## Ba₃Se₇Th in Imm2
HSEsol results
theoretical band-gap energy: 1.7 eV

## CaWO4 in I41/a, on the r2SCAN structure
r2SCAN0 results
theoretical band-gap energy: 6.8 eV

## zincblende cadmium telluride
B3LYP results
theoretical minimum direct energy gap: 1.49 eV
experiment: band gap 1.56 eV (bulk)

## cristobalite-like boron phosphate, on the r2SCAN structure
GLLB-SC results
theoretical minimum direct energy gap: 12.03 eV

## AlB2-type manganese diboride in P6/mmm
MACE-MPA-0 (a learned potential that was trained on PBE), at its own relaxed structure and not DFT's results
E_f: -0.3 eV atom⁻¹
experiment: formation enthalpy -94.1 kJ/mol (hexagonal, 298.15 K)

## tetragonal lanthanum dicarbide
B3LYP results
E_f: -0.3 eV atom⁻¹
experiment: formation enthalpy -17 kcal/mol, or -0.246 eV/atom (298 K)

## CdI2-type titanium dichloride
BEEF-vdW results
theoretical minimum direct energy gap: 0.44 eV

## IrS2 in Pnma
BEEF-vdW results
E_f: -0.4 eV atom⁻¹
experiment: formation enthalpy -138 kJ/mol

## rutile titania
optB86b-vdW results
cell volume per atom: 10 A^3/atom
experiment: volume 10.39 Å³/atom (300 K, diffraction)

## Se₄Sn₂Sr in Fdd2
r2SCAN+D4 results
remark: it relaxed far from the starting structure
cell volume per atom: 31 A^3/atom
experiment: volume 28.99 Å³/atom (293 K, diffraction)

## 1T-tin(IV) sulfide
BLYP results
remark: it relaxed far from the starting structure; the highest of several in any direction
longitudinal optical phonon frequency at the Γ point: 320 cm-1

## Al₂₀LaV₂ in Fd-3m
revPBE+D3 results
compressional wave velocity v_p: 7.51 km s⁻¹
transverse sound velocity: 4.53 km s⁻¹
Debye temperature θ_D: 593 K
experiment: Debye temperature 430 K (CeCr2Al20-type cubic, powder, calorimetric, heat capacity)

## Rh₃Th in Pm-3m
PBE results
E_f: -0.7 eV atom⁻¹
experiment: formation enthalpy -241 kJ/mol (high-temperature direct synthesis calorimetry)

## anduoite (ruthenium diarsenide), on the r2SCAN structure
r2SCAN0 results
theoretical minimum direct energy gap: 2.34 eV

## Cu3PS4 in Pmn21
r2SCAN+D3 results
theoretical band-gap energy: 1.4 eV

## CdCl2-type CoCl2 in R-3m, on the r2SCAN+U+rVV10 structure
B3LYP results
remark: it relaxed far from the starting structure
theoretical minimum direct energy gap: 4.04 eV
experiment: optical gap 3.35 eV (single crystal, charge-transfer absorption edge)

## gahnite (zinc aluminate)
r2SCAN results
E_f: -2.9 eV atom⁻¹
experiment: formation enthalpy -493.6 kcal/mol (gahnite, 298 K)

## monoclinic zinc tungstate
revPBE+D3 results
remark: the highest polar mode's
zone-center transverse-optic mode frequency ω_TO: 835 cm-1

## SrZrO3 in Pnma
PBE+D3 results
E_f: -3.4 eV atom⁻¹
experiment: formation enthalpy -1767.3 kJ/mol (298 K)

## Heusler Co₂MnSn
revPBE+D3 results
spin moment per Co atom: 1.00 μ_B
spin moment per Mn atom: 3.11 μ_B
experiment: ordered moment 0.75 μB (L2_1, for Co), ordered moment 4 μB (L2_1, for Mn)

## CuK₂NbS₄ in Fddd
HSEsol results
theoretical band-gap energy: 3.0 eV

## rocksalt europium(II) sulfide
optB86b-vdW results
zone-center transverse-optic mode frequency ω_TO: 214 cm-1
experiment: zone-centre TO phonon 186.5 cm⁻¹ (cubic, 2 K, IR measurement)

## Nb2CAs MAX phase in P63/mmc
PBE+D3 results
K_0: 222 GPa
experiment: bulk modulus 224 GPa (MAX phase)

## chromium gallium carbide in P6₃/mmc
r2SCAN results
lattice parameter c: 12.475 Å
experiment: a = 2.88, c = 12.61 Å (MAX phase)

## L12 Au₃Pd
rVV10 results
E_f: -0.1 eV atom⁻¹
experiment: Au3Pd (alloy, Fm-3m): formation enthalpy -32 kJ/mol (298 K, direct reaction calorimetry)

## half-Heusler yttrium platinum antimonide, on the r2SCAN structure
LC-ωPBE results
theoretical minimum direct energy gap: 4.85 eV
experiment: band gap 0.16 eV (high-temperature resistivity)

## Heusler GeMnRh₂
AM05 results
E_f: -0.4 eV atom⁻¹

## full-Heusler MnNi₂Sn
r2SCAN+rVV10 results
net magnetic moment μ: 1.1 μB per atom
experiment: saturation moment per atom 1.012 μB (saturation magnetisation)

## cubic cesium lead trichloride in Pm-3m
LAK results
cell parameter a: 5.715 Å
experiment: a = 5.605 Å (perovskite, high-temperature form, above 47 C)

## Nd₃Te₄ in I-43d
optB86b-vdW results
cell parameter a: 9.474 Å
experiment: a = 9.43 Å (diffraction)

## face-centered cubic gold
r2SCAN+D4 results
K_0: 162 GPa
experiment: bulk modulus 167 GPa

## zincospiroffite (O₈Te₃Zn₂)
HSE06 results
cell parameter a: 12.837 Å
length of lattice vector b: 5.214 Å
lattice parameter c: 11.957 Å
beta: 99.90 degrees
experiment: a = 12.681, b = 5.2, c = 11.786 Å (single crystal, single-crystal X-ray diffraction, on the paper's own axes)